Calculated properties

According to rev-vdW-DF2, hcp thulium has a C$_{33}$ of 96.0 GPa, a C$_{44}$ of 30.7 GPa and a C$_{66}$ of 31.4 GPa. Experimentally, it has a C33 of 81.5 GPa (ultrasonic velocities at room temperature) and a C44 of 28.2 GPa (ultrasonic velocities at room temperature).